{"compound": "L10 CoPt", "space_group": "P4/mmm, tetragonal", "method": "PBE", "mean density of states in a window of roughly ±0.2 eV centred on EF [states/eV per atom]": 1.154, "average band velocity magnitude at EF [10⁵ m/s]": 3.750, "spin polarisation of the electronic states near the Fermi level [%]": -65.55, "maximum spin magnetic moment on a single atom [Bohr magnetons]": 1.941, "ΔE relative to the CuPt-type structure [meV/atom]": -57.32, "measured": "ordered moment = 1.7 μB (for Co, on a powder)"}
{"compound": "Co3Pd", "space_group": "P-6m2, hexagonal", "method": "vdW-DF2", "mean density of states in a window of roughly ±0.2 eV centred on EF [states/eV per atom]": 0.969, "average band velocity magnitude at EF [10⁵ m/s]": 2.982, "spin polarisation of the electronic states near the Fermi level [%]": -70.54, "maximum spin magnetic moment on a single atom [Bohr magnetons]": 1.712}
{"compound": "Gd2CuO4", "space_group": "I4/mmm, tetragonal", "system": "+3% biaxial strain in the (001) plane, other dimensions held", "method": "PBE", "remark": "doubtful", "mean density of states in a window of roughly ±0.2 eV centred on EF [states/eV per atom]": 0.136, "spin polarisation of the electronic states near the Fermi level [%]": 17.23}
{"compound": "LaZr3Si4", "space_group": "Pm, monoclinic", "system": "-2.25% biaxial strain in the (001) plane", "method": "r2SCAN", "mean density of states in a window of roughly ±0.2 eV centred on EF [states/eV per atom]": 0.414, "strain energy [meV/atom]": 12.50, "mean in-plane stress (negative in compression) [GPa]": -4.611}
{"compound": "TaMoN2", "space_group": "P-3m1, trigonal", "method": "PBEsol", "mean density of states in a window of roughly ±0.2 eV centred on EF [states/eV per atom]": 0.398, "average band velocity magnitude at EF [10⁵ m/s]": 6.090}
{"compound": "CoAgZn2", "space_group": "P4/mmm", "system": "-1% biaxial strain in the (001) plane", "method": "PBEsol", "remark": "doubtful", "mean density of states in a window of roughly ±0.2 eV centred on EF [states/eV per atom]": 0.561}
{"compound": "Ag2CuAl", "space_group": "P4/mmm, tetragonal", "system": "at 4 GPa", "method": "rSCAN", "mean density of states in a window of roughly ±0.2 eV centred on EF [states/eV per atom]": 0.265, "average band velocity magnitude at EF [10⁵ m/s]": 11.68}
{"compound": "Sr2PbNbO6", "space_group": "I4/m, tetragonal", "method": "LAK", "mean density of states in a window of roughly ±0.2 eV centred on EF [states/eV per atom]": 0.191}